First-principles data

Crystal	Symmetry	System	Method	Remark	Result	experiment
chalcopyrite CdSnP2	-	-	DFT (PBEsol)	-	hole mass (harmonic mean over directions) 0.088 m_e	-
Ni8AgIn3	No. 187	-	PET-OMat-S (machine-learned potential)	-	lowest optical phonon at the zone centre (negative if imaginary) -72.77 cm⁻¹	-
Ruddlesden-Popper Sr2TiO4	I4/mmm	+0.5% biaxial strain in the (001) plane	DFT (PBEsol)	-	static permittivity 75.7	unstrained Sr2TiO4 (Ruddlesden-Popper n=1, I4/mmm): static permittivity = 37.4 (ceramic, 300 K, dielectric measurement)
C18H14O2Se2	P-1	at 1 GPa	rVV10	without LO-TO splitting	top optical phonon 3117 cm-1	-
CuPdAu7	No. 162	-	r2SCAN meta-GGA	-	volume 16.7 Å³/atom	-
Pd3Co4Ru	No. 8	-	HSEsol	-	density of states within about 0.2 eV of the Fermi level 0.330 states/eV per atom; spin polarisation near the Fermi level -34.37 %; largest spin moment on one atom 2.328 μB	-
Mo2IrO6	P-3m1	at 10 GPa	r2SCAN+SOC	not the ground state	density of states within about 0.2 eV of the Fermi level 0.193 states/eV per atom; largest spin moment on one atom 1.763 μB; largest orbital moment on one atom, in size 0.055 μB	-
Hg3ZnTe4	R3m	-	HSE12	-	calculated smallest direct gap 0.611 eV	-
EuOBr	No. 129	-	rev-vdW-DF2+SOC	-	net moment 1.99 μB/atom	-
ZnHfF6	No. 163	-	r2SCAN meta-GGA	-	mean electron mass 0.58 m_e	-
NaC9H7O7	No. 2	-1.5% uniaxial strain along [001], other dimensions held	DD-r2SCANH	-	calculated smallest direct gap 6.269 eV	-
SrCa3Po4	Pm-3m	+1.5% biaxial strain in the (110) plane	r2SCAN meta-GGA	-	onset of strong absorption (10 per μm) 2.838 eV; reflectance at 589 nm 24.41 %; refractive index at 589 nm 2.953; extinction coefficient at 589 nm 0.005; refractive index at 193 nm 1.246; extinction coefficient at 193 nm 2.342	-